Computed values

According to r²SCAN, the Hf-Co compound Hf2Co (I4/mcm) has a theoretical density of 12.94 g cm⁻³, an average nearest-neighbour interatomic distance of 2.676 Å, a lattice parameter a of 6.222 Å, a lattice constant c of 5.514 Å and an average distance from the Hf site to its 15 nearest neighbors of 3.131 Å.
According to GGA-PBEsol, GeSc2Te4 (I-4) (on the lattice of GeIn2Te4) has a computed electronic band gap of 0.31 eV.
According to mBEEF, Ca8Pd5AuZn2 (Fmm2) (Fmm2 order with 50% unlike pairs) (remark: doubtful: it includes the strain energy of another functional's geometry) has a total energy minus that of the Fmm2 configuration in which 33% of pairs are unlike of 16.04 meV atom⁻¹.
According to HSE, orthorhombic Bi2Se3 (+2.25% shear strain between [010] and [001]) has a computed electronic band gap of 1.50 eV. Experiment gives unstrained Bi2Se3 (quintuple-layer structure, R-3m) a band gap of 0.3 eV (ARPES).